We ran optB88-vdW on CuAl2O4 spinel and found that its volume is 9.6 Å³/atom. In the lab, it shows a volume of 9.40 Å³/atom (diffraction). When α-KHF2 (No. 140) is calculated with vdW-DF2, the volume is 13.9 Å³/atom. As measured, it has a volume of 13.68 Å³/atom (diffraction).